| Formula | Symmetry | Case | Theory | Result | measured |
|---|---|---|---|---|---|
| Hg3TeSe2 | Cc | - | r²SCAN+rVV10 | volume 30.8 Å³ per atom | - |
| HfV3O9 | Cc, #9 | - | HSE06 | formation energy -2.73 eV per atom | - |
| Co2(AsO4)Cl | P21/m, #11 | - | r2SCAN | volume 13.9 Å³ per atom | volume = 13.98 Å³/atom (diffraction) |
| MnCo3Ge2 | P-3m1, #164 | - | r2SCAN | largest atomic moment 3.34 μB; magnetisation 1.03 T; size of the spin polarisation at Fermi level 48 %; lead of parallel spins over the best other order 16.6 meV per magnetic atom | - |
| rock-salt LaSb | Fm-3m | - | rev-vdW-DF2 | net magnetic moment 0.00 μB per atom | - |
| V2O5 | C2/m, #12 | - | r²SCAN+rVV10 | shear modulus 40 GPa; Young's modulus 102 GPa | - |
| YBO3 | Cmcm, #63 | (100) slab | r2SCAN | surface energy 0.81 J/m² | - |
| chalcopyrite MgGeP2 | - | - | AFQMC on the volume (with the RPA's size correction) | bulk modulus by AFQMC 74.2 GPa; volume by AFQMC 21.84 Å³ per atom; correction by AFQMC to the volume -1.0 % | - |